Calculated properties

| Formula | Space group | Functional | Volume [Å³ per atom] | measured |
|---|---|---|---|---|
| ordered AgTe0.5S1.5 | No. 9 | PET-MAD-S 1.6 (machine-learned potential) | 23.9 | volume = 22.90 Å³/atom (diffraction) |
| Cu3InTiSe4 | No. 215 | r²SCAN | 24.2 | - |
| CaPbAg2Bi2 | No. 8 | GGA-PBEsol | 26.1 | - |
| PdIn2 | No. 225 | r²SCAN | 21.8 | - |
| molybdic anhydride (MoO3) | No. 129 | GGA-PBEsol | 14.0 | MoO3 (Pnma): volume = 12.69 Å³/atom (diffraction) |
| Hf4Ni2AsP | No. 2 | GGA-PBEsol | 16.2 | - |
| SrCaIr2In8 | No. 25 | DFT-LDA | 22.4 | - |
| HfMoN2 | No. 62 | GGA-PBEsol | 10.6 | - |
| AlGaS2Se | No. 8 | HSE | 23.1 | - |
| Pb8S2Te5Se | No. 10 | GFN1-xTB (tight binding) | 27.6 | - |
| Rb2IBrF2 | No. 63 | r²SCAN | 28.4 | - |
| Cs2Ga2As2O | No. 12 | GGA-PBEsol | 25.8 | - |
| Zr4AuGaN2 | No. 187 | r²SCAN | 16.3 | - |
| La2Au4Zn2AlGa | No. 21 | HSE | 21.2 | - |
| Cu2GaBSe2S2 | No. 40 | GGA-PBEsol | 17.5 | - |
| ScIrCoIn | No. 216 | GGA-PBEsol | 15.4 | - |